crystal	space group	system	experiment	functional	remark	result
SnGe	P3m1	-	-	r²SCAN	-	second-order elastic constant C44 27.79 GPa; polycrystalline Poisson's ratio ν (Hill average) 0.259; hardness (Vickers, empirical estimate) 4.547 GPa; polycrystalline longitudinal sound velocity 4.104 km/s; transverse acoustic velocity vT in polycrystalline form 2.340 km/s; Debye temperature derived from elastic moduli 252.3 K
CoCu2	#139	-	-	MEAM (force field)	-	second-order elastic constant C44 79.16 GPa; polycrystalline Poisson's ratio ν (Hill average) 0.328; polycrystalline longitudinal sound velocity 5.238 km/s; transverse acoustic velocity vT in polycrystalline form 2.651 km/s; Debye temperature derived from elastic moduli 390.0 K
Sc3AlN4	#166	-	-	PET-MAD-S 1.6 (machine-learned potential)	-	second-order elastic constant C44 157.7 GPa; polycrystalline Poisson's ratio ν (Hill average) 0.193; polycrystalline longitudinal sound velocity 9.984 km/s; transverse acoustic velocity vT in polycrystalline form 6.156 km/s; Debye temperature derived from elastic moduli 923.2 K
PbSi2Ge3	#156	-	-	PET-OMat-S (machine-learned potential)	-	second-order elastic constant C44 27.68 GPa; polycrystalline Poisson's ratio ν (Hill average) 0.268; polycrystalline longitudinal sound velocity 4.162 km/s; transverse acoustic velocity vT in polycrystalline form 2.345 km/s; Debye temperature derived from elastic moduli 264.5 K
Ba3ZnP2S	#123	-	-	PET-MAD-S 1.6 (machine-learned potential)	-	second-order elastic constant C44 6.47 GPa
TaAlN2	#164	-	-	SevenNet-l3i5 (machine-learned potential)	-	second-order elastic constant C44 121.3 GPa; polycrystalline Poisson's ratio ν (Hill average) 0.251; polycrystalline longitudinal sound velocity 7.131 km/s; transverse acoustic velocity vT in polycrystalline form 4.110 km/s; Debye temperature derived from elastic moduli 635.7 K
LiSbTe2	#166	-	-	MACE-MPA-0 (machine-learned potential)	-	second-order elastic constant C44 16.30 GPa
Ti2Ru3RhAl2	#123	-	-	PET-OMAD-S (machine-learned potential)	-	second-order elastic constant C44 93.38 GPa; polycrystalline Poisson's ratio ν (Hill average) 0.283; polycrystalline longitudinal sound velocity 6.320 km/s; transverse acoustic velocity vT in polycrystalline form 3.476 km/s; Debye temperature derived from elastic moduli 481.9 K
stannite Ag2ZnSnTe4	-	-	-	MACE-MPA-0 (machine-learned potential)	-	second-order elastic constant C44 15.00 GPa; polycrystalline Poisson's ratio ν (Hill average) 0.365; polycrystalline longitudinal sound velocity 2.951 km/s; transverse acoustic velocity vT in polycrystalline form 1.361 km/s; Debye temperature derived from elastic moduli 142.0 K
PbGeSeTe	#123	-	-	PET-OMat-S (machine-learned potential)	-	second-order elastic constant C44 12.73 GPa; polycrystalline Poisson's ratio ν (Hill average) 0.282; polycrystalline longitudinal sound velocity 3.367 km/s; transverse acoustic velocity vT in polycrystalline form 1.856 km/s; Debye temperature derived from elastic moduli 198.9 K
CsRbF2	R-3m	-	-	PET-MAD-S 1.6 (machine-learned potential)	-	second-order elastic constant C44 17.59 GPa; polycrystalline Poisson's ratio ν (Hill average) 0.301; polycrystalline longitudinal sound velocity 3.149 km/s; transverse acoustic velocity vT in polycrystalline form 1.680 km/s; Debye temperature derived from elastic moduli 192.0 K
EuCa	#123	-	-	SevenNet-0 (machine-learned potential)	not the ground state	second-order elastic constant C44 10.12 GPa; polycrystalline Poisson's ratio ν (Hill average) 0.311; polycrystalline longitudinal sound velocity 2.639 km/s; transverse acoustic velocity vT in polycrystalline form 1.383 km/s; Debye temperature derived from elastic moduli 131.3 K
PtAl7	#166	-	-	EAM (force field)	doubtful: it relaxed to a cell whose proportions differ from the given one's by over 8%	second-order elastic constant C44 30.92 GPa; polycrystalline Poisson's ratio ν (Hill average) 0.329; polycrystalline longitudinal sound velocity 5.154 km/s; transverse acoustic velocity vT in polycrystalline form 2.604 km/s; Debye temperature derived from elastic moduli 344.3 K
PbGeSi4N8	#160	-	-	PET-MAD-S 1.6 (machine-learned potential)	-	second-order elastic constant C44 172.2 GPa
Cd5ZnS3Se3	#156	-	-	MACE-MPA-0 (machine-learned potential)	-	second-order elastic constant C44 12.54 GPa; polycrystalline Poisson's ratio ν (Hill average) 0.356; polycrystalline longitudinal sound velocity 3.690 km/s; transverse acoustic velocity vT in polycrystalline form 1.747 km/s; Debye temperature derived from elastic moduli 194.7 K
RuNi2AgAl4	#166	-	-	PET-OMat-S (machine-learned potential)	-	second-order elastic constant C44 54.25 GPa; polycrystalline Poisson's ratio ν (Hill average) 0.329; polycrystalline longitudinal sound velocity 5.797 km/s; transverse acoustic velocity vT in polycrystalline form 2.929 km/s; Debye temperature derived from elastic moduli 410.7 K
fcc copper	-	-	C44 = 75 GPa (from elastic measurements), Poisson's ratio = 0.343 (annealed), longitudinal speed of sound = 4.76 km/s (293 K, ultrasonic), transverse speed of sound = 2300 m/s (fcc), Debye temperature = 315 K (3-layer polytype, calorimetric, Debye curve matched to heat capacity at half of 3R)	LDA	-	second-order elastic constant C44 97.98 GPa; polycrystalline Poisson's ratio ν (Hill average) 0.348; polycrystalline longitudinal sound velocity 5.289 km/s; transverse acoustic velocity vT in polycrystalline form 2.553 km/s; Debye temperature derived from elastic moduli 384.8 K
Ga2TeSe	#187	-	-	PET-OMat-S+D3(BJ) (machine-learned potential)	-	second-order elastic constant C44 9.29 GPa
Ga4AlSb5	#82	-	-	MACE-MPA-0 (machine-learned potential)	-	second-order elastic constant C44 35.65 GPa; polycrystalline Poisson's ratio ν (Hill average) 0.282; hardness (Vickers, empirical estimate) 3.862 GPa; polycrystalline longitudinal sound velocity 4.066 km/s; transverse acoustic velocity vT in polycrystalline form 2.241 km/s; Debye temperature derived from elastic moduli 239.8 K
NbTiC	#156	-	-	SevenNet-l3i5 (machine-learned potential)	-	second-order elastic constant C44 50.63 GPa; polycrystalline Poisson's ratio ν (Hill average) 0.275; polycrystalline longitudinal sound velocity 6.046 km/s; transverse acoustic velocity vT in polycrystalline form 3.366 km/s; Debye temperature derived from elastic moduli 465.2 K
wurtzite AlSb	P63mc	-	AlSb (F-43m): Poisson's ratio = 0.268 (isotropic average of measured elastic constants), longitudinal speed of sound = 4.91 km/s, transverse speed of sound = 2.84 km/s; AlSb (zincblende, F-43m): Knoop hardness = 413 kgf/mm² (300 K), Debye temperature = 292 K (300 K)	CHGNet 0.3.0 (machine-learned potential)	-	second-order elastic constant C44 3.01 GPa; polycrystalline Poisson's ratio ν (Hill average) 0.421; hardness (Vickers, empirical estimate) 1.205 GPa; polycrystalline longitudinal sound velocity 3.777 km/s; transverse acoustic velocity vT in polycrystalline form 1.392 km/s; Debye temperature derived from elastic moduli 151.4 K
hexagonal diamond Sn	P63/mmc	-	-	GFN1-xTB (tight binding)	-	second-order elastic constant C44 17.75 GPa
Sc4In2AlN7	R3m	-	-	PET-OMat-S (machine-learned potential)	-	second-order elastic constant C44 96.92 GPa; polycrystalline Poisson's ratio ν (Hill average) 0.251; polycrystalline longitudinal sound velocity 7.844 km/s; transverse acoustic velocity vT in polycrystalline form 4.521 km/s; Debye temperature derived from elastic moduli 661.9 K
magnesium tin nitride	#160	-	-	LDA	-	second-order elastic constant C44 45.88 GPa
TiTaCSi	#160	-	-	PET-OMat-S (machine-learned potential)	-	second-order elastic constant C44 20.94 GPa; polycrystalline Poisson's ratio ν (Hill average) 0.389; polycrystalline longitudinal sound velocity 5.275 km/s; transverse acoustic velocity vT in polycrystalline form 2.252 km/s; Debye temperature derived from elastic moduli 317.5 K
Zn2NiO3	#164	in the unit cell of Mn2NiO3	-	PBE	-	second-order elastic constant C44 50.99 GPa; maximum site-projected spin moment 1.535 μB; polycrystalline Poisson's ratio ν (Hill average) 0.340; polycrystalline longitudinal sound velocity 5.784 km/s; transverse acoustic velocity vT in polycrystalline form 2.850 km/s; Debye temperature derived from elastic moduli 438.6 K
AuCu3-type ScGa3	-	in the unit cell of ScAl3	-	r²SCAN	-	second-order elastic constant C44 36.98 GPa; polycrystalline Poisson's ratio ν (Hill average) 0.282; polycrystalline longitudinal sound velocity 4.645 km/s; transverse acoustic velocity vT in polycrystalline form 2.561 km/s; Debye temperature derived from elastic moduli 330.1 K
Zn2SeO	P3m1	-	-	MACE-MPA-0 (machine-learned potential)	-	second-order elastic constant C44 19.00 GPa; polycrystalline Poisson's ratio ν (Hill average) 0.393; polycrystalline longitudinal sound velocity 4.182 km/s; transverse acoustic velocity vT in polycrystalline form 1.754 km/s; Debye temperature derived from elastic moduli 226.7 K
PtZn3SiS2	#166	-	-	PET-OMat-S (machine-learned potential)	-	second-order elastic constant C44 12.95 GPa
MgLiSn	#216	-	-	PBE	-	second-order elastic constant C44 14.80 GPa; Drude ħω_p (rms average over x, y and z) 6.191 eV; direction-averaged resistivity scaling figure of merit (ρ0λ) 11.15 10⁻¹⁶ Ω m²; polycrystalline Poisson's ratio ν (Hill average) 0.326; polycrystalline longitudinal sound velocity 3.693 km/s; transverse acoustic velocity vT in polycrystalline form 1.875 km/s
CGeSi14	#111	-	-	MACE-MPA-0 (machine-learned potential)	-	second-order elastic constant C44 60.14 GPa
MoZr2N3	P-3m1	-	-	SevenNet-l3i5 (machine-learned potential)	-	second-order elastic constant C44 103.6 GPa; polycrystalline Poisson's ratio ν (Hill average) 0.385; polycrystalline longitudinal sound velocity 6.971 km/s; transverse acoustic velocity vT in polycrystalline form 3.011 km/s; Debye temperature derived from elastic moduli 447.3 K